| formula | symmetry | case | theory | remark | result | lab value |
|---|---|---|---|---|---|---|
| HfNbTi2O8 | P422 | - | revTPSS | doubtful | density of states within about 0.4 eV of the Fermi level 0.297 states/eV per atom; spin polarisation near the Fermi level 63.84 % | - |
| cubic AlAs | - | +0.8% equibiaxial strain in (110) | GFN1-xTB (tight binding) | - | energy relative to the unstrained cell 0.982 meV/atom; mean in-plane stress, positive in tension 0.931 GPa | - |
| chromium gallium oxide Cr3GaO | #221 | at 15 GPa | SevenNet-l3i5 (machine-learned potential) | - | lowest optical phonon at the zone centre (negative if imaginary) -271.7 cm⁻¹ | - |
| LaScO3 | R-3c | - | GGA-PBEsol | - | density 5.889 g/cm³; mean distance to the nearest neighbour 2.134 Å; lattice constant a 5.740 Å; lattice constant c 13.75 Å; mean distance from the Sc site to its 6 nearest neighbours 2.083 Å | LaScO3 (perovskite, Pnma): density = 5.786 g/cm³ (from unit-cell volume) |
| Fe7Pt8Ni | Cmmm | - | GGA-PBEsol | - | longest distance from Pt to its first shell of neighbours 2.695 Å | - |
| strontium titanium oxide SrTiO3 | #74 | -1.6% equibiaxial strain in (001) | DFT-LDA | - | hole mass (harmonic mean over directions) 1.411 m_e; energy relative to the unstrained cell 7.231 meV/atom; mean in-plane stress, positive in tension -6.420 GPa | - |
| In2AlAsSb2 | #44 | +3.6% equibiaxial strain in (100) | r²SCAN | - | longest distance from Al to its first shell of neighbours 2.737 Å; strain normal to the (100) plane -1.968 % | - |
| ordered SrTi0.5Zr0.5O3 | #123 | - | GGA-PBEsol | doubtful | hole mass (harmonic mean over directions) 1.264 m_e | - |
| vanadium tungsten sulfide VWS4 | #187 | - | r2SCAN+rVV10 | - | net magnetic moment 0.16 μB per atom | - |
| Mg2ZnO3 | P-3m1 | +3% biaxial strain in the (0001) plane | PBE+D3(BJ) | - | energy relative to the unstrained cell 18.19 meV/atom; mean in-plane stress, positive in tension 9.639 GPa | - |
| ordered Mg0.25Zn0.75S | #221 | at 7.5 GPa | SevenNet-0 (machine-learned potential) | - | volume 15.7 Å³ per atom | - |
| molybdenum vanadium telluride Mo3VTe8 | #187 | (0001)-plane biaxial strain: +3%, cell clamped out of plane | DFT-LDA | - | theoretical band gap 0.00 eV | - |
| ferroelectric LiTaO3 | - | - | GGA-PBEsol | - | formation energy -2.79 eV per atom | formation enthalpy = -1416 kJ/mol, or -2.935 eV/atom (rhombohedral, powder, 298 K, oxide melt solution calorimetry with thermochemical cycle) |
| In2NP | #156 | +1.6% [1-100] uniaxial strain | GGA-PBEsol | - | density of states within about 0.2 eV of the Fermi level 0.120 states/eV per atom; energy relative to the unstrained cell 1.191 meV/atom; uniaxial stress, positive in tension 1.287 GPa | - |
| Cd5Sn intermetallic | #155 | +2% equibiaxial strain in (0001) | GGA-PBE | - | volume 24.1 Å³ per atom | - |
| ordered PbHf0.5Ti0.5O3 | #225 | +2.4% [110] uniaxial strain | SevenNet-0 (machine-learned potential) | - | volume 13.5 Å³ per atom | - |
| CoAl5 intermetallic | #10 | - | PET-OMat-S (machine-learned potential) | - | shear modulus (Hill average) 43.85 GPa; Young's modulus (Hill average) 114.7 GPa | - |
| TiMoSe2Te2 | #187 | +0.8% equibiaxial strain in (0001) | PBE+D3(BJ) | - | volume 22.6 Å³ per atom | - |
| cadmium tin oxide CdSnO2 | #129 | at 2 GPa | GLLB-SC | - | mean electron effective mass 0.55 electron masses | - |
| Ru9Pt intermetallic | #187 | -0.5% equibiaxial strain in (10-10) | PET-MAD-S 1.6 (machine-learned potential) | - | energy relative to the unstrained cell 1.180 meV/atom; mean in-plane stress, positive in tension -2.747 GPa | - |
| Co4Al3Fe intermetallic | #123 | - | r²SCAN | - | net magnetic moment 0.73 μB per atom | - |
| vanadium tin platinum selenide VSnPtSe6 | #156 | (0001)-plane biaxial strain: +2%, cell clamped out of plane | r²SCAN | - | net magnetic moment 0.14 μB per atom | - |
| scandium aluminum oxide ScAlO3 | #8 | in the unit cell of ScGaO3 | GGA-PBE | - | mean distance to the nearest neighbour 1.934 Å; mean distance from the Al site to its first shell of neighbours 1.944 Å | - |
| copper silver oxide CuAg7O4 | #166 | -2% equibiaxial strain in (10-10) | GGA-PBE | - | volume 17.7 Å³ per atom | - |
| SiGeO4 | Cmmm | - | GGA-PBEsol | - | theoretical band gap 2.57 eV | - |
| ordered Mg0.25Zn0.75O | #215 | - | GGA-PBE | - | formation energy -1.71 eV per atom | - |
| ordered SnS1.5Se0.5 | #156 | +2% equibiaxial strain in (0001) | PBE+D3(BJ) | - | hole mass (harmonic mean over directions) 0.642 m_e; energy relative to the unstrained cell 7.608 meV/atom; mean in-plane stress, positive in tension 2.565 GPa | - |
| Fe5Co3 | Cmmm | +0.75% biaxial strain in the (001) plane | MEAM (force field) | - | volume 11.6 Å³ per atom | - |
| ordered AlP0.25As0.5Sb0.25 | #160 | - | GGA-PBEsol | - | lowest optical phonon at the zone centre (negative if imaginary) 47.02 cm⁻¹ | - |
| Al4NPAs2 | #160 | - | r²SCAN | - | density 3.317 g/cm³; mean distance to the nearest neighbour 2.226 Å; lattice constant a 3.763 Å; lattice constant c 37.09 Å; mean distance from the Al site to its first shell of neighbours 2.308 Å | - |
| CuZr intermetallic | #8 | -2% equibiaxial strain in (100) | GGA-PBE | - | lattice constant a 6.674 Å; lattice constant b 8.117 Å; lattice constant c 5.303 Å; density 7.358 g/cm³; mean distance to the nearest neighbour 2.626 Å; shortest distance from Zr to its first shell of neighbours 2.682 Å | unstrained CuZr (amorphous, metallic glass): density = 7.33 g/cm³ |
| hexagonal CdS | - | - | DFT-LDA | - | mean electron effective mass 0.10 electron masses | electron mass = 0.21 m_e (average weighted mass) |